First-principles data

| crystal | symmetry | case | method | remark | result | measured |
|---|---|---|---|---|---|---|
| TaMoSSe3 | P3m1, trigonal | - | PBE+D3(BJ) | - | formation energy per atom -0.84 eV atom⁻¹ | - |
| AuCu5Sn6 | P-3m1, trigonal | (10-10) in-plane biaxial strain of +3%, no out-of-plane cell relaxation | PBEsol | - | calculated band gap 0.00 eV | - |
| Pb2ZrRuO6 | Fm-3m, cubic | - | HSE06 | - | net spin moment 0.20 Bohr magnetons per atom | - |
| YAlO3 | R-3c, rhombohedral | - | GW (G0W0 from PBE) | - | calculated minimum direct band gap 7.198 eV | - |
| cubic KAlO2 | - | - | LDA | - | ε∞ (isotropic average) 2.672 | - |
| cubic double perovskite Sr2AlTaO6 | - | - | PBE | - | static dielectric constant κ 26.9 | static permittivity 11.78 (cubic, ordered) |
| LaAlSc2O6 | P-3m1, trigonal | - | SevenNet-0 (machine-learned potential) | - | cell volume per atom 13.3 Å³/atom | - |
| HfZrTa2Te8 | P2/m, monoclinic | ε_[010] = +1.2%, uniaxial | r2SCAN+D3(BJ) | - | lattice parameter along the a axis 6.618 angstrom; unit-cell edge length b 3.879 angstrom; c-axis length 13.52 angstrom; ρ 7.907 g/cc; mean nearest-neighbour distance 2.834 angstrom; smallest first-neighbour distance of hafnium 2.851 angstrom | - |
| Sc3PTe7 | R3m, rhombohedral | at 4 GPa | PBE | - | mean density of states in a window of roughly ±0.4 eV centred on EF 0.405 states/eV per atom | - |
| La6ZnGeC2 | P4/mmm, tetragonal | - | PBEsol | - | formation energy per atom -0.20 eV atom⁻¹ | - |
| MgZn5S6 | Cm, monoclinic | - | PBE | - | me* 0.19 m₀ | - |
| CuSnO2 | - | nanosheet, uniaxial strain εxx = -1%, x ∥ shortest lattice vector | PBE+D3(BJ) | - | E(ε) − E(0) 0.621 meV/atom; uniaxial stress (tension positive) -0.560 N/m | - |
| HfSSe | P-3m1, trigonal | - | LDA | - | lowest optical phonon frequency at Γ (imaginary shown as negative) 24.10 1/cm | - |
| AlNbO4 | Cmmm | +2.4% biaxial strain in the (010) plane, other dimensions held | PBE | without LO-TO splitting | top zone-centre optical mode 742 1/cm | - |
| Mn2Ni4MgSi | R-3m | - | SevenNet-l3i5 (machine-learned potential) | - | lowest optical phonon frequency at Γ (imaginary shown as negative) 89.34 1/cm | - |
| cubic LaAlO3 | Pm-3m | -1.5% uniaxial strain along [110] | PBE | - | calculated minimum direct band gap 3.463 eV | unstrained LaAlO3 (R-3c): band gap 5.6 eV (single crystal, optical measurement) |